- La6 O12 U1 (R-3, no. 148), +1.5% biaxial strain in (0001), no Poisson relaxation: r²SCAN calculated minimum direct band gap 2.253 eV
- ordered WS0.5SeTe0.5 (P3m1, no. 156), under biaxial strain of +0.8% in the (0001) plane: rev-vdW-DF2 calculated minimum direct band gap 0.706 eV
- Br4 C6 O6 Ru2 (C2/m, no. 12), under an applied pressure of 4 GPa: HSE06+D3 calculated minimum direct band gap 3.459 eV
- F3 La1 (P63/mmc, no. 194), under uniaxial strain of -2% in the [0001] direction: PBEsol calculated minimum direct band gap 6.309 eV; vs experiment: unstrained F3 La1 (P-3c1): band gap = 9.7 eV
- Cd1 In2 Se4 (P-42m, no. 111): B3LYP calculated minimum direct band gap 1.883 eV; vs experiment: smallest direct gap = 1.64 eV (α, optical absorption)
- As3SbSTe5 (R3m): r2SCAN+D4 (remark: doubtful: the gap is so narrow that the bands may be crossed or inverted) calculated minimum direct band gap 0.186 eV
- ordered In0.5Al0.5S (Cm, no. 8), at the lattice parameters of InAlSe2: LDA calculated minimum direct band gap 1.697 eV
- M-Nb2O5: LDA calculated minimum direct band gap 1.906 eV; vs experiment: Nb2O5 (orthorhombic, Pbam): band gap = 3.5 eV
- Cd2 S5 Te1 Zn4 (P3, no. 143), under biaxial strain of -4.5% in the (0001) plane: r2SCAN0 calculated minimum direct band gap 3.485 eV
- C4H8N2O4 (C2/m), +2.4% shear strain between [100] and [010]: LDA calculated minimum direct band gap 2.935 eV
- Ag1 Au1 S4 Si1 Zn1 (I-4, no. 82), under biaxial strain of -1% in the (001) plane: GLLB-SC calculated minimum direct band gap 1.974 eV
- S12 W1 Y6 (R-3, no. 148): MGGAC calculated minimum direct band gap 1.099 eV
- Kr (R-3m, no. 166): HSE06+D3 calculated minimum direct band gap 8.647 eV, energy with respect to the hexagonal close-packed structure -0.39 meV/atom; vs experiment: Kr (Fm-3m): band gap = 11.6 eV (exciton series limit in absorption and reflection)
- As2 Ba1 O8 Ti1 (P-3, no. 147), under biaxial strain of +4.5% in the (0001) plane: HSE06 calculated minimum direct band gap 4.342 eV, E(ε) − E(0) 9.719 meV/atom, average in-plane normal stress (+ tensile, − compressive) 2.538 GPa
- C1 O1 Sc1 Y1 (P63mc, no. 186): HSE06 calculated minimum direct band gap 2.202 eV, median of the optical transition energies 4.951 eV
- Ag2ZnF4 (I4/mmm): HSE06 calculated minimum direct band gap 3.451 eV, hole effective mass m_h* harmonically averaged over directions 2.265 m₀
- Cu1 S2 Y1 (Pnma, no. 62): DD-r2SCANH calculated minimum direct band gap 3.046 eV
- Bi2 O9 Si3 (P63/m, no. 176), under an applied pressure of 4 GPa: BLYP calculated minimum direct band gap 3.636 eV
- Ge2 La1 Mo2 O16 Y3 (C2, no. 5), +3% biaxial strain in (010), no Poisson relaxation: PBEsol calculated minimum direct band gap 2.287 eV
- Be1 Cd4 S5 (I-4, no. 82), +2.25% biaxial strain in (001), no Poisson relaxation: HSE06 calculated minimum direct band gap 2.443 eV, hole effective mass m_h* harmonically averaged over directions 0.499 m₀, E(ε) − E(0) 8.675 meV/atom, average in-plane normal stress (+ tensile, − compressive) 2.873 GPa
- C20H16Br2 (P-1, no. 2): r2SCANh calculated minimum direct band gap 4.257 eV
- RbKLiP (P63mc): HSE06 calculated minimum direct band gap 0.770 eV
- Ca2NiN2 (C2/m), -0.5% uniaxial strain along [010]: HSE06 (remark: doubtful) calculated minimum direct band gap 0.657 eV
- stannite-type Cu2ZnSiTe4, +2.4% biaxial strain in (001), no Poisson relaxation: PBEsol (remark: doubtful: the gap is so narrow that the bands may be crossed or inverted) calculated minimum direct band gap 0.109 eV; vs experiment: unstrained Cu2ZnSiTe4 (tetragonal, I-42m): band gap = 1.47 eV